* HgMgS₂(010) surface (space group Pna2₁, no. 33), 8.1 Å slab: AM05 (remark: doubtful: it includes the strain energy of another functional's geometry) surface energy 0.4 J/m2
* CuAu₄Pd₃(010) surface (space group C2/m, no. 12), 10.0 Å slab: r2SCAN+SOC (remark: doubtful) density of states within about 0.2 eV of the Fermi level 0.406 states/eV per atom
* MoIr3 (space group P63/mmc), Co substituting for Mo, 25% Co: SOGGA11 density of states within about 0.4 eV of the Fermi level 0.810 states/eV per atom, spin polarisation near the Fermi level -4.40 %, net spin moment of the cell 3.321 μB, largest spin moment on one atom 1.984 μB
* InCu₆O₈Cl (space group Fm3̄m, no. 225), neutral Heᵢ, periodic cell with 32 atoms: r²SCAN largest shift of a host atom 0.623 Å
* SnAu₂(101) surface (space group I4/mmm, no. 139), 17.0 Å slab: HSEsol density of states within about 0.2 eV of the Fermi level 0.289 states/eV per atom
* Au₃Mg₄As(101̄0) surface (space group R3̄m, no. 166), 5.3 Å slab: GGA-PBEsol surface energy 0.8 J/m2
* CaLaAuZn (space group F-43m): OFR2 density of states within about 0.2 eV of the Fermi level 0.695 states/eV per atom, mean Fermi velocity 4.149 10⁵ m/s
* K₄Ru₂OCl₁₀ (tetrapotassium decachloro-μ-oxodiruthenate) (space group I4/mmm, no. 139), Ca_K (12-fold site), 12.5% Ca doping: HISS net spin moment of the cell 1 μB, largest spin moment on one atom 1.160 μB
* Li₂SO₄ (dilithium sulfate) (space group Cmcm, no. 63), neutral Li_S, periodic cell with 42 atoms: mBEEF net spin moment of the cell 5 μB, largest spin moment on one atom 1.183 μB
* WCoBa₂O₆ (space group Fm3̄m, no. 225): GGA-PBEsol net magnetic moment 0.3 μB/atom; vs measured: saturation moment per atom = 0.21 μB (in a saturating field, 1.6 K, pulsed-field magnetization)
* SnPbSSe (space group Cm, no. 8): HSE volume 27 Å³/atom
* rock-salt magnesium selenide, Sn_Se, 1 of 27 replaced: GGA-PBEsol calculated widest gap near the Fermi level 0.416 eV, calculated gap between filled and empty levels 0.000 eV; vs measured: undoped MgSe (zinc blende, F-43m): band gap = 4.05 eV (300 K)
* Zn₁₀Co₂Y (space group C2/m, no. 12), neutral Zn_Co, 26-atom supercell, elemental reference states: r²SCAN formation energy 0.0 eV
* Y2TeS (space group R3m), (11-20) surface, 7.9 Å film: r²SCAN density of states within about 0.2 eV of the Fermi level 0.646 states/eV per atom
* Hg₂CdS₂Se(010) surface (space group Cmc2₁, no. 36), 10.9 Å slab: HSE calculated band gap 1.5 eV
* CoY₃(001) surface (space group Pnma, no. 62), 12.3 Å slab: BEEF-vdW (remark: doubtful: it includes the strain energy of another functional's geometry) surface energy 1.2 J/m2
* In₃Ir(110) surface (space group Pnma, no. 62), 8.3 Å slab: r²SCAN surface energy 0.9 J/m2
* Cu3BiSe4 (space group Pmn21): r2SCAN+rVV10 density of states within about 0.4 eV of the Fermi level 0.609 states/eV per atom
* MgYGe (space group I4/mmm): GGA-PBEsol formation energy -0.7 eV/atom
* Mo₃TaC₂N₂ (space group P6̄m2, no. 187), Cl_C, 1 of 8 replaced: GGA-PBEsol substitution energy 2.0 eV
* Ca4PbTe5 (space group I4/mmm), (001) surface, 15.8 Å film: HSE mean distance to the nearest neighbour 3.165 Å, distance between the film's outermost nuclei 13.02 Å, shortest distance between two atoms 3.100 Å
* SnGeSe₄ (space group P1, no. 1): r2SCAN0 (remark: doubtful: it includes the strain energy of another functional's geometry) energy of mixing from GeSe2 and SnSe2 in the Fdd2 structure 9.393 meV/atom
* PbTe₃ (space group P4/nmm, no. 129): optPBE-vdW density of states within about 0.2 eV of the Fermi level 0.553 states/eV per atom
* CoNiAl (space group I41md): GGA-PBEsol density of states within about 0.4 eV of the Fermi level 1.099 states/eV per atom, spin polarisation near the Fermi level -39.34 %, largest spin moment on one atom 0.898 μB
* Al2TeSe4 (space group I4/m), (100) surface, 11.2 Å film: HSE mean distance to the nearest neighbour 2.430 Å, distance between the film's outermost nuclei 10.36 Å, shortest distance between two atoms 2.337 Å
* TiHf₂Zr₃Ge₂P (space group Amm2, no. 38): mBEEF formation energy -0.9 eV/atom
* Pd₃CoLa₂Ge₄ (space group P4mm, no. 99), Sr_La (18-fold site), 1 of 8 replaced: r²SCAN lattice constant a 4.342 Å, lattice constant c 9.919 Å, mean distance from the doped site to its 18 nearest neighbours 3.317 Å, change in volume per atom 0.098 %
* Hf₂N (dihafnium nitride) (space group Pnnm, no. 58), (010)-oriented surface, 10.9 Å slab: HSE density of states within about 0.2 eV of the Fermi level 0.448 states/eV per atom
* ReWNb₂Se₈ (space group Pmm2, no. 25), neutral Re_Nb (site 2 of 2), periodic cell with 24 atoms: LDA density of states within about 0.4 eV of the Fermi level 0.368 states/eV per atom, net spin moment of the cell 0.012 μB, largest spin moment on one atom 0.001 μB
* Ta2NbVN4 (space group P-6m2), (11-20) surface, 7.2 Å film: HSE (remark: doubtful) largest spin moment on one atom 1.740 μB
* TiCu2 (space group P6/mmm), Zr substituting for Ti, 1 in 9: LDA density of states within about 0.4 eV of the Fermi level 0.713 states/eV per atom
* ZrVRh6 (space group P4/mmm), neutral Zr vacancy, 32-atom cell: HSE density of states within about 0.4 eV of the Fermi level 0.624 states/eV per atom